Calculated properties

DFT-r2SCAN predicts that defect chalcopyrite zinc aluminum selenide has an average linear thermal expansion coefficient at 300 K of 8.0 10⁻⁶/K, an average linear thermal expansion coefficient between 300 and 1000 K of 8.6 10⁻⁶/K, a direction-averaged linear thermal expansivity at 300 K from a full quasi-harmonic calculation of 8.2 10⁻⁶/K, a mode-averaged Grüneisen parameter ⟨γ⟩ at T = 300 K of 0.68, a thermal pressure coefficient at 300 K of 1.1 MPa/K and a relative volume increase due to zero-point motion of 0.42 % of volume.
r2SCAN+rVV10 predicts that Bi6WO12 (#148) has an average linear thermal expansion coefficient at 300 K of 8.5 10⁻⁶/K, an average linear thermal expansion coefficient between 300 and 1000 K of 8.8 10⁻⁶/K, a direction-averaged linear thermal expansivity at 300 K from a full quasi-harmonic calculation of 9.3 10⁻⁶/K, a mode-averaged Grüneisen parameter ⟨γ⟩ at T = 300 K of 0.89, a thermal pressure coefficient at 300 K of 2.0 MPa/K and a relative volume increase due to zero-point motion of 0.25 % of volume.
DFT-r2SCAN predicts that RuSi4P4 (#1) has an average linear thermal expansion coefficient at 300 K of 4.8 10⁻⁶/K, an average linear thermal expansion coefficient between 300 and 1000 K of 5.8 10⁻⁶/K, a direction-averaged linear thermal expansivity at 300 K from a full quasi-harmonic calculation of 4.8 10⁻⁶/K, a mode-averaged Grüneisen parameter ⟨γ⟩ at T = 300 K of 0.91, a thermal pressure coefficient at 300 K of 1.8 MPa/K and a relative volume increase due to zero-point motion of 0.50 % of volume.
r2SCAN+U gives La7Mo7O30 (#148) an average linear thermal expansion coefficient at 300 K of 8.2 10⁻⁶/K, an average linear thermal expansion coefficient between 300 and 1000 K of 9.1 10⁻⁶/K, a direction-averaged linear thermal expansivity at 300 K from a full quasi-harmonic calculation of 8.5 10⁻⁶/K, a mode-averaged Grüneisen parameter ⟨γ⟩ at T = 300 K of 1.13, a thermal pressure coefficient at 300 K of 2.7 MPa/K and a relative volume increase due to zero-point motion of 0.52 % of volume.
In experiments on PbO (P4/nmm), the volume is 19.88 Å³/atom (300 K, diffraction) and the density is 9.3 g/cm³ (litharge (tetragonal)). r2SCAN+rVV10 predicts that tetragonal plumbous oxide has an average linear thermal expansion coefficient at 300 K of 15.8 10⁻⁶/K, a mode-averaged Grüneisen parameter ⟨γ⟩ at T = 300 K of 0.57, a thermal pressure coefficient at 300 K of 1.1 MPa/K, a relative volume increase due to zero-point motion of 0.42 % of volume, a V(300 K) of 20.15 Å3/atom and a ρ(300 K) of 9.20 g cm⁻³.
As measured, ScAlO3 (Pnma) has a linear thermal expansion coefficient of 9 10⁻⁶/K (283 to 1373 K, high-temperature X-ray powder diffraction). DFT-r2SCAN predicts that orthorhombic perovskite scandium orthoaluminate has an average linear thermal expansion coefficient at 300 K of 7.2 10⁻⁶/K, an average linear thermal expansion coefficient between 300 and 1000 K of 9.1 10⁻⁶/K, a direction-averaged linear thermal expansivity at 300 K from a full quasi-harmonic calculation of 7.4 10⁻⁶/K, a mode-averaged Grüneisen parameter ⟨γ⟩ at T = 300 K of 1.52, a thermal pressure coefficient at 300 K of 4.7 MPa/K and a relative volume increase due to zero-point motion of 0.90 % of volume.
Measurements on Dy2O3 (Ia-3) find a linear thermal expansion coefficient of 7.74 10⁻⁶/K. Measurements on Dy2O3 (Mn2O3 type, Ia-3) find a Grüneisen parameter of 1.214 (polycrystal, 298 K). DFT-r2SCAN gives monoclinic Dy2O3 (C2/m) an average linear thermal expansion coefficient at 300 K of 7.8 10⁻⁶/K, an average linear thermal expansion coefficient between 300 and 1000 K of 9.0 10⁻⁶/K, a direction-averaged linear thermal expansivity at 300 K from a full quasi-harmonic calculation of 8.1 10⁻⁶/K, a mode-averaged Grüneisen parameter ⟨γ⟩ at T = 300 K of 1.47, a thermal pressure coefficient at 300 K of 3.6 MPa/K and a relative volume increase due to zero-point motion of 0.62 % of volume.
Experiment gives Ni2P (P-62m) a linear thermal expansion coefficient of 15.05 10⁻⁶/K (300 to 1073 K). DFT-r2SCAN predicts that Fe2P-type dinickel phosphide has an average linear thermal expansion coefficient at 300 K of 15.6 10⁻⁶/K, a direction-averaged linear thermal expansivity at 300 K from a full quasi-harmonic calculation of 18.1 10⁻⁶/K, an electronic contribution to the CTE of 0.2 10⁻⁶/K, a mode-averaged Grüneisen parameter ⟨γ⟩ at T = 300 K of 2.72, a thermal pressure coefficient at 300 K of 9.4 MPa/K and a relative volume increase due to zero-point motion of 0.66 % of volume.
DFT-r2SCAN predicts that Ta4N5 (#87) has an average linear thermal expansion coefficient at 300 K of 5.5 10⁻⁶/K, an average linear thermal expansion coefficient between 300 and 1000 K of 6.6 10⁻⁶/K, a direction-averaged linear thermal expansivity at 300 K from a full quasi-harmonic calculation of 5.7 10⁻⁶/K, a mode-averaged Grüneisen parameter ⟨γ⟩ at T = 300 K of 1.80, a thermal pressure coefficient at 300 K of 5.0 MPa/K and a relative volume increase due to zero-point motion of 0.54 % of volume.
DFT-r2SCAN predicts that Bi2Al4O9 (Pbam) has an average linear thermal expansion coefficient at 300 K of 4.5 10⁻⁶/K, an average linear thermal expansion coefficient between 300 and 1000 K of 6.1 10⁻⁶/K, a direction-averaged linear thermal expansivity at 300 K from a full quasi-harmonic calculation of 4.6 10⁻⁶/K, a mode-averaged Grüneisen parameter ⟨γ⟩ at T = 300 K of 0.66, a thermal pressure coefficient at 300 K of 1.6 MPa/K and a relative volume increase due to zero-point motion of 0.75 % of volume.
DFT-r2SCAN predicts that chalcopyrite magnesium silicon diphosphide has an average linear thermal expansion coefficient at 300 K of 3.8 10⁻⁶/K, an average linear thermal expansion coefficient between 300 and 1000 K of 4.9 10⁻⁶/K, a direction-averaged linear thermal expansivity at 300 K from a full quasi-harmonic calculation of 3.8 10⁻⁶/K, a mode-averaged Grüneisen parameter ⟨γ⟩ at T = 300 K of 0.53, a thermal pressure coefficient at 300 K of 0.87 MPa/K and a relative volume increase due to zero-point motion of 0.53 % of volume.
DFT-r2SCAN predicts that SrGe4O9 (#150) has an average linear thermal expansion coefficient at 300 K of 6.1 10⁻⁶/K, an average linear thermal expansion coefficient between 300 and 1000 K of 7.4 10⁻⁶/K, a direction-averaged linear thermal expansivity at 300 K from a full quasi-harmonic calculation of 6.2 10⁻⁶/K, a mode-averaged Grüneisen parameter ⟨γ⟩ at T = 300 K of 0.76, a thermal pressure coefficient at 300 K of 1.8 MPa/K and a relative volume increase due to zero-point motion of 0.64 % of volume.